When cubic MnCs2I6 (Fm-3m, no. 225) is calculated with r²SCAN, the highest spin magnetic moment among all atomic sites is 3.745 μ_B.
We ran r²SCAN on monoclinic CrNiF5 (C2/c, no. 15) and found that its highest spin magnetic moment among all atomic sites is 2.880 μ_B.
When monoclinic NiGe2F6 (C2/m, no. 12) is calculated with HSE06, the highest spin magnetic moment among all atomic sites is 1.802 μ_B.
We ran HSE06 on RuCuF6 (P-31c) (on the lattice of RuAgF6) and found that its highest spin magnetic moment among all atomic sites is 1.855 μ_B.
When UNCl (P4/nmm) (+2% uniaxial strain along [001]) is calculated with optB86b-vdW+U+SOC, the highest spin magnetic moment among all atomic sites is 1.498 μ_B and the maximum on-site orbital magnetic moment (absolute value) is 1.510 μ_B.
When tetragonal MnSrSb2 (P4/nmm, no. 129) (+1.5% biaxial strain in the (001) plane) is calculated with HISS, the highest spin magnetic moment among all atomic sites is 4.559 μ_B. As measured, unstrained MnSrSb2 (orthorhombic Pnma) has an ordered moment of 4 μB (single crystal, for Mn, 80 K, single-crystal neutron diffraction).
We ran LDA on tetragonal terbium oxyselenide (Tb2O2Se) (I4/mmm, no. 139) and found that its highest spin magnetic moment among all atomic sites is 5.864 μ_B. In the lab, Tb2O2Se (P-3m1) shows an ordered moment of 6.5 μB (for Tb, 1.5 K).
We ran WC on cubic InNi4BaO7 (F-43m, no. 216) (spins parallel) and found that its highest spin magnetic moment among all atomic sites is 1.552 μ_B.
When KFeO3 (R-3) is calculated with PBEsol, the highest spin magnetic moment among all atomic sites is 2.103 μ_B.
We ran HSE06 on monoclinic TiCrN2 (Cm, no. 8) and found that its highest spin magnetic moment among all atomic sites is 2.630 μ_B.
When rhombohedral Cr2MnSiSe6 (R3, no. 146) (+2% biaxial strain in the (0001) plane, other dimensions held) is calculated with MS-PBEl, the highest spin magnetic moment among all atomic sites is 4.387 μ_B.
When trigonal PtSn2VS8 (P-3m1, no. 164) (spins ferromagnetic) is calculated with r2SCAN+rVV10, the highest spin magnetic moment among all atomic sites is 1.349 μ_B.
We ran AM05 on Na2Mn3Cl8 (R-3m) (spins parallel) and found that its highest spin magnetic moment among all atomic sites is 4.515 μ_B.
We ran PBEsol on rhombohedral RuLaBa2O6 (R-3, no. 148) (+2% uniaxial strain along [0001]) and found that its highest spin magnetic moment among all atomic sites is 1.500 μ_B, its elastic strain energy is 1.710 meV/atom and its σ_uniaxial (tensile > 0) is 1.736 GPa. Measurements on unstrained RuLaBa2O6 (P-1) find an ordered moment of 1.96 μB (powder, for Ru, neutron diffraction).
We ran r²SCAN on RbKMoCl4Br2 (C2) and found that its highest spin magnetic moment among all atomic sites is 1.502 μ_B.
When monoclinic Mn6S4SeTe (Cm, no. 8) (+1.5% uniaxial strain along [001]) is calculated with r²SCAN (remark: not the ground state), the highest spin magnetic moment among all atomic sites is 4.532 μ_B.
When RbFeO6I (P312) (at 5 GPa) is calculated with LDA+U (remark: doubtful: it relaxed to a cell whose proportions differ from the given one's by over 8%), the highest spin magnetic moment among all atomic sites is 3.567 μ_B.
We ran PBEsol on hexagonal GOS (P-3m1, no. 164) (+2.25% biaxial strain in the (11-20) plane, other dimensions held) and found that its highest spin magnetic moment among all atomic sites is 6.781 μ_B, its elastic strain energy is 13.25 meV/atom and its mean in-plane stress (negative in compression) is 5.665 GPa. In experiments on unstrained Gd2O2S (P-3m1), the ordered moment is 6.78 μB (powder, for Gd, 1.8 K, magnetisation plateau above 12 T).
When rhombohedral OsBaF6 (R-3m, no. 166) (at 10 GPa) is calculated with PBEsol (remark: doubtful: the result may have an error that comes from the set-up or the analysis), the highest spin magnetic moment among all atomic sites is 1.123 μ_B.
We ran r²SCAN on Mg2CdCo2O5 (P1) and found that its highest spin magnetic moment among all atomic sites is 2.640 μ_B.
We ran MS2 on monoclinic vanadium(III) chloride (VCl3) (C2/m, no. 12) and found that its highest spin magnetic moment among all atomic sites is 1.831 μ_B.
We ran HSE06 on Yb2Eu2Bi2O (I4/mmm) (+4.5% biaxial strain in the (001) plane) (remark: 4f moments left out) and found that its highest spin magnetic moment among all atomic sites is 6.728 μ_B.
We ran PBEsol on cubic potassium hexachlororhenate (+3% uniaxial strain along [001], other dimensions held) (remark: not the ground state) and found that its highest spin magnetic moment among all atomic sites is 2.296 μ_B, its elastic strain energy is 1.250 meV/atom and its σ_uniaxial (tensile > 0) is 0.638 GPa. When unstrained K2ReCl6 (Fm-3m) is measured, the ordered moment is 2.6 μB (for Re, neutron diffraction).
When A-type gadolinia is calculated with HLE17, the highest spin magnetic moment among all atomic sites is 6.646 μ_B.
We ran HSE06 on RbCrSe2O8 (P-3) and found that its highest spin magnetic moment among all atomic sites is 2.854 μ_B.
We ran r²SCAN on cubic perovskite thallium manganese fluoride and found that its highest spin magnetic moment among all atomic sites is 4.577 μ_B. Measurements on TlMnF3 (Pm-3m) find an ordered moment of 4.9 μB (cubic perovskite, for Mn, 4.2 K, neutron diffraction).
When tetragonal MnRb3O4 (I-42m, no. 121) (at 2 GPa) is calculated with mBEEF, the highest spin magnetic moment among all atomic sites is 1.674 μ_B.
When alpha-TeVO4 (+1.5% biaxial strain in the (100) plane, other dimensions held) is calculated with PBEsol, the highest spin magnetic moment among all atomic sites is 0.990 μ_B, the elastic strain energy is 3.370 meV/atom and the mean in-plane stress (negative in compression) is 3.261 GPa.
We ran TASK on trigonal VCrRbCl6 (P-31c, no. 163) (+1.5% biaxial strain in the (0001) plane) and found that its highest spin magnetic moment among all atomic sites is 3.351 μ_B.
When trigonal Mn2PbCl6 (P-31m, no. 162) (-2% uniaxial strain along [0001]) is calculated with HSE06, the highest spin magnetic moment among all atomic sites is 4.556 μ_B.
We ran PBEsol on rhombohedral Ru2TaZrBa4O12 (R-3m, no. 166) (+0.5% biaxial strain in the (0001) plane) and found that its highest spin magnetic moment among all atomic sites is 0.873 μ_B, its elastic strain energy is 0.475 meV/atom and its mean in-plane stress (negative in compression) is 1.087 GPa.
We ran DD-r2SCANH on tetragonal MnBeO2 (I-42d, no. 122) (on the lattice of BeMgO2) and found that its highest spin magnetic moment among all atomic sites is 4.515 μ_B.